PET-MAD-S 1.6 (machine-learned potential) predicts that monoclinic Sc8YGaN10 (space group P2/m, no. 10) has a ΔH_f of -1.96 eV atom⁻¹.

r²SCAN gives cubic Li15Si4 (space group I-43d, no. 220) (remark: doubtful: it includes the strain energy of another functional's geometry) a ΔH_f of -0.25 eV atom⁻¹. In experiments on it, the formation enthalpy is -437 kJ/mol (powder, 298 K).

r2SCAN+D3(BJ) gives TaSn3Se8 (space group C2/m) a ΔH_f of -0.52 eV atom⁻¹.

PBE+D3(BJ) predicts that an ultrathin sheet of monoclinic TiSn2Se6 (space group C2/m, no. 12) (1 layer) has a ΔH_f of -0.46 eV atom⁻¹.

PBE predicts that TiCuAl4 (space group Amm2) has a ΔH_f of -0.27 eV atom⁻¹.

PBE predicts that orthorhombic MoSiO4 (space group Cmmm, no. 65) has a ΔH_f of -2.11 eV atom⁻¹.

LDA gives hexagonal TaTe2 (space group P63/mmc, no. 194) (remark: doubtful: it includes the strain energy of another functional's geometry) a ΔH_f of -0.35 eV atom⁻¹.

WC gives monoclinic InGa2AlO6 (space group Cm, no. 8) (remark: doubtful: it includes the strain energy of another functional's geometry) a ΔH_f of -2.08 eV atom⁻¹.

PBE predicts that hexagonal LiCu2Cd (space group P63/mmc, no. 194) (remark: doubtful: it includes the strain energy of another functional's geometry) has a ΔH_f of -0.01 eV atom⁻¹.

r²SCAN gives trigonal In4Ga2As5Sb (space group P3m1, no. 156) (remark: doubtful: it includes the strain energy of another functional's geometry) a ΔH_f of -0.35 eV atom⁻¹.

PW91 predicts that tetragonal NiCu2 (space group I4/mmm, no. 139) has a ΔH_f of 0.03 eV atom⁻¹.

PBEsol gives monoclinic K2TlLi3I3Br3 (space group Cm, no. 8) a ΔH_f of -1.44 eV atom⁻¹.

MACE-MPA-0+D3(BJ) (machine-learned potential) gives hexagonal RbNiCl3 (space group P63/mmc, no. 194) a ΔH_f of -1.38 eV atom⁻¹.

PBEsol predicts that Ni6CuAg2In3 (space group P-6m2) has a ΔH_f of 0.08 eV atom⁻¹.

RPBE predicts that monoclinic GaScAl2O6 (space group P21/c, no. 14) (remark: doubtful: it includes the strain energy of another functional's geometry) has a ΔH_f of -2.47 eV atom⁻¹.

RPBE predicts that ScMn2 Laves phase (remark: doubtful: it includes the strain energy of another functional's geometry) has a ΔH_f of -0.06 eV atom⁻¹.